| formula | symmetry | functional | atomic volume [A^3/atom] | measured |
|---|---|---|---|---|
| tetragonal InGa₂AlAs₄ | I-4, No. 82 | MS-B86bl | 24.6 | - |
| trigonal NaGeO₆I | P312, No. 149 | r2SCAN | 12.5 | - |
| Ga2S3 | R-3c | r2SCAN | 18.2 | Ga2S3 (Cc): volume = 21.34 Å³/atom (294 K, diffraction) |
| cubic MgIr₂In | Fm-3m, No. 225 | r2SCAN | 15.8 | - |